Calculated properties

crystal; space group; system; method; remark; result; experiment
Sc2MnSiN4; P-6m2; -; SevenNet-l3i5 (machine-learned potential); doubtful: it relaxed to a cell whose proportions differ from the given one's by over 8%; lowest optical phonon at the zone centre (negative if imaginary) 68.28 cm⁻¹; -
WS2; P63/mmc, hexagonal; biaxial ε_∥ = +2.4%, (0001) plane; PBE+D3(BJ); -; "lattice constant a 3.229 Å; lattice constant c 12.03 Å; density 7.581 g/cm³; mean distance to the nearest neighbour 2.424 Å; shortest distance from S to its first shell of neighbours 2.424 Å; longest distance from S to its first shell of neighbours 2.424 Å"; "unstrained WS2 (2H, P63/mmc): a = 3.154 Å; unstrained WS2 (P63/mmc): density = 7.6 g/cm³"
Bi4S3Te3; R3m, rhombohedral; biaxial ε_∥ = -0.5%, (0001) plane; MACE-MPA-0+D3(BJ) (machine-learned potential); -; "energy relative to the unstrained cell 0.304 meV/atom; mean in-plane stress, positive in tension -0.338 GPa"; -
CdZnW2O8; P2; -; PET-OMAD-S (machine-learned potential); without LO-TO splitting; top optical phonon 871 cm⁻¹; -
MgAu3; P63/mmc, hexagonal; -; DFT-PBE; -; lowest optical phonon at the zone centre (negative if imaginary) 52.77 cm⁻¹; -
W3Nb3PtAg; Pmmm, orthorhombic; at the lattice parameters of W3Mo3PtAg; DFT (r2SCAN); -; "mean distance to the nearest neighbour 2.782 Å; mean distance from the Nb site to its 12 nearest neighbours 2.813 Å"; -
B2 CoGa; Pm-3m, cubic; biaxial ε_∥ = -3%, (001) plane; DFT (r2SCAN); -; "density 9.411 g/cm³; mean distance to the nearest neighbour 2.456 Å; shortest distance from Co to its first shell of neighbours 2.456 Å; longest distance from Co to its first shell of neighbours 2.456 Å; strain normal to the (001) plane 4.903 %"; -
S; Pbam, orthorhombic; -; DFT-PBE; -; "density of states within about 0.2 eV of the Fermi level 0.424 states/eV per atom; mean Fermi velocity 8.150 10⁵ m/s"; -
Sc3GaO6; R3; -1.5% biaxial strain in the (11-20) plane; DFT (r2SCAN); -; "energy relative to the unstrained cell 5.217 meV/atom; mean in-plane stress, positive in tension -4.761 GPa"; -
soda niter (NaNO3); -; biaxial ε_∥ = +1.2%, (0001) plane; DFT-PBEsol; -; "energy relative to the unstrained cell 0.471 meV/atom; mean in-plane stress, positive in tension 0.744 GPa"; -
Li4NbO4; I4/m, tetragonal; biaxial ε_∥ = +1%, (001) plane; DFT-PBEsol; -; volume 10.7 Å³ per atom; -
galena (PbS); Fm-3m; at 2 GPa; SevenNet-0 (machine-learned potential); -; volume 26.1 Å³ per atom; PbS (Fm-3m) at ambient pressure: volume = 25.91 Å³/atom (150 K, diffraction)